First-principles data

SevenNet-l3i5 (machine-learned potential) run on KLiNb2O6 (Amm2, No. 38) (remark: without LO-TO splitting) finished: highest zone-center phonon = 822 cm-1
PET-MAD-S 1.6 (machine-learned potential) run on Ge3Sn3S4Se2 (C2/m) (remark: without LO-TO splitting) finished: highest zone-center phonon = 222 cm-1
PET-OMAD-S (machine-learned potential) run on Ti2VPtN (P4/mmm, No. 123) (remark: without LO-TO splitting) finished: highest zone-center phonon = 741 cm-1
PET-OMAD-S (machine-learned potential) run on K2CdSnCl6 (R3, No. 146) (remark: without LO-TO splitting) finished: highest zone-center phonon = 248 cm-1
DFT (LDA) run on COS (R3m, No. 160), at 1 GPa (remark: without LO-TO splitting) finished: highest zone-center phonon = 2032 cm-1 [experimental value: COS (R3m): highest zone-centre phonon = 2004 cm⁻¹ (film, 65 K, infrared transmission at normal incidence)]
PET-MAD-S 1.6 (machine-learned potential) run on VWSiC3 (P3m1, No. 156) (remark: without LO-TO splitting) finished: highest zone-center phonon = 769 cm-1
MACE-MPA-0 (machine-learned potential) run on Y6Ga2O (Fm-3m, No. 225) (remark: without LO-TO splitting) finished: highest zone-center phonon = 287 cm-1
rVV10 run on C4H6S (C2/c, No. 15) (remark: without LO-TO splitting) finished: highest zone-center phonon = 3054 cm-1
MACE-MPA-0 (machine-learned potential) run on NaCdSi (P4/nmm, No. 129) (remark: without LO-TO splitting) finished: highest zone-center phonon = 204 cm-1
SevenNet-l3i5 (machine-learned potential) run on Y4PdGa3 (Imm2, No. 44) (remark: without LO-TO splitting) finished: highest zone-center phonon = 182 cm-1
MACE-MPA-0 (machine-learned potential) run on Pb6SiSe8 (F-43m) (remark: without LO-TO splitting) finished: highest zone-center phonon = 384 cm-1
DFT (LDA) run on Li2BeSn (F-43m, No. 216) (remark: without LO-TO splitting) finished: highest zone-center phonon = 404 cm-1
MACE-MPA-0 (machine-learned potential) run on SbGa3N2P2 (P3m1) (remark: without LO-TO splitting) finished: highest zone-center phonon = 531 cm-1
DFT-PBEsol run on NaLaZr2O6 (R3, No. 146) (remark: without LO-TO splitting) finished: highest zone-center phonon = 776 cm-1
PET-MAD-S 1.6 (machine-learned potential) run on La2Mo2C3 (C2/m, No. 12) (remark: without LO-TO splitting) finished: highest zone-center phonon = 559 cm-1
MACE-MPA-0 (machine-learned potential) run on Ti2N2Te (P-3m1, No. 164) (remark: without LO-TO splitting) finished: highest zone-center phonon = 459 cm-1